Calculated properties

Rb2PtI6 (Fm-3m)
functional: PBE0@PBE
computed band gap: 1.81 eV
measured: band gap 1.33 eV (powder)

CuZnO2 (P-6m2)
functional: HSE
remark: doubtful
largest spin moment on one atom: 0.164 μB

cubic perovskite NdAlO3, using the GdAlO3 cell parameters
functional: r²SCAN+rVV10
net magnetic moment: 0.60 μB per atom

AlYO3 (P3m1)
functional: HSE06@PBE
computed smallest direct gap: 4.813 eV

LiMgPtSn (F-43m)
functional: GGA-PBEsol
lowest optical phonon at the zone centre (negative if imaginary): 120.4 cm⁻¹

FeCoNi2 (F-43m), at 9 GPa
functional: GGA-PBE
density of states within about 0.2 eV of the Fermi level: 1.084 states/eV per atom
mean Fermi velocity: 2.230 10⁵ m/s
spin polarisation near the Fermi level: -68.07 %
largest spin moment on one atom: 2.644 μB

Hf2ZrTiO8 (C222), +0.5% (001) biaxial strain
functional: GGA-PBEsol
lattice constant a: 5.584 Å
lattice constant b: 10.40 Å
lattice constant c: 5.532 Å
density: 6.452 g/cm³
mean distance to the nearest neighbour: 2.004 Å
shortest distance from Ti to its first shell of neighbours: 1.953 Å

Li2LaAl (Fm-3m)
functional: RPBE+D3
lowest optical phonon at the zone centre (negative if imaginary): 149.3 cm⁻¹

In3GaTeSe3 (P3m1), +2% uniaxial strain along [11-20]
functional: PBE0
computed smallest direct gap: 1.494 eV

PbGe9 (Cm)
functional: GFN1-xTB (tight binding)
density of states within about 0.2 eV of the Fermi level: 0.043 states/eV per atom

MgW2 (Fd-3m)
functional: r²SCAN
Poisson's ratio (Hill average): 0.328
longitudinal speed of sound in a polycrystal: 4.681 km/s
transverse speed of sound in a polycrystal: 2.370 km/s
elastic Debye temperature: 301.5 K

Hg4SeS3 (P-43m)
functional: PBEsol+D3(BJ)
remark: doubtful
longitudinal speed of sound in a polycrystal: 3.166 km/s
transverse speed of sound in a polycrystal: 1.240 km/s
elastic Debye temperature: 141.9 K

Ag2ZnGeS4 (I-4), -1.5% (001) biaxial strain
functional: LDA
lattice constant a: 5.477 Å
lattice constant c: 10.65 Å
density: 5.007 g/cm³
mean distance to the nearest neighbour: 2.293 Å
shortest distance from Ag to its first shell of neighbours: 2.443 Å
longest distance from Ag to its first shell of neighbours: 2.458 Å
measured: unstrained Ag2ZnGeS4 (tetragonal): density 4.6799 g/cm³ (calculated from X-ray cell)

KLaAu4O8 (I-4), +2% (001) biaxial strain
functional: GGA-PBEsol
volume: 14.4 Å³ per atom

hcp Hf (P63/mmc), +1.5% biaxial strain parallel to (10-10), zero out-of-plane strain
functional: GGA-PBEsol
density of states within about 0.2 eV of the Fermi level: 0.820 states/eV per atom
mean Fermi velocity: 3.839 10⁵ m/s
energy relative to the unstrained cell: 8.137 meV/atom
mean in-plane stress, positive in tension: 3.954 GPa

Mg2Zn2SSe3 (Pm), on the lattice of Cd2Zn2SSe3
functional: GGA-PBEsol
computed band gap: 1.60 eV

Se (Pm-3m)
functional: PBE+D3(BJ)
density of states within about 0.2 eV of the Fermi level: 0.479 states/eV per atom
mean Fermi velocity: 16.34 10⁵ m/s
energy relative to the P3121 structure: 101.9 meV/atom

rock-salt ScN (Fm-3m), +0.5% uniaxial strain along [001]
functional: WC
volume: 11.2 Å³ per atom
measured: unstrained ScN (Fm-3m): volume 11.39 Å³/atom (diffraction)

Rb3Na2Br5 (I4/mmm)
functional: r²SCAN+D3(BJ)
volume: 35.3 Å³ per atom

LiSb3O8 (P21/c)
functional: GGA-PBEsol
computed smallest direct gap: 1.129 eV

Y2Sc3N5 (R-3m), [0001] axis strained uniaxially by -2%
functional: GGA-PBEsol
volume: 12.3 Å³ per atom

Ta2O5 (I4/mmm), at 10 GPa
functional: HSE06@PBE
computed band gap: 3.69 eV
measured: Ta2O5 (phase not stated): band gap 4.0 eV (n-type)

Zr4V4W3Re (C2/m), -1% uniaxial strain along [100]
functional: GGA-PBE
longest distance from Re to its first shell of neighbours: 2.636 Å
mean transverse strain: 0.380 %

InGaPSb (P3m1), +1.2% biaxial strain in the (0001) plane
functional: MACE-MPA-0+D3(BJ) (machine-learned potential)
lowest optical phonon at the zone centre (negative if imaginary): 50.66 cm⁻¹